Computed values

monoclinic CsCrAs2S7 in C2 | r2SCAN meta-GGA (remark: not the ground state) | net spin moment 0.27 μ_B/atom
monoclinic C8H6Te2 in P2_1/c, pressurized to 0.5 GPa | PBE0-1/3 | computed min. direct gap 3.886 eV
orthorhombic InAlSe3 in Cmc2_1 | HSE06+D3 | computed min. direct gap 2.161 eV
L10 CoPt, [100]–[001] shear strain: +3.38% | HSE06 hybrid DFT | average DOS within approximately ±0.2 eV of the Fermi level 0.296 states/eV per atom | spin polarization ratio near the Fermi energy -25.90 % | largest atomic spin magnetic moment 2.498 Bohr magnetons | ΔE vs. the undeformed cell -0.321 meV per atom | σ_shear 2.961 GPa [experiment: CoPt (P4/mmm): ordered moment = 1.7 μB (for Co, on a powder)]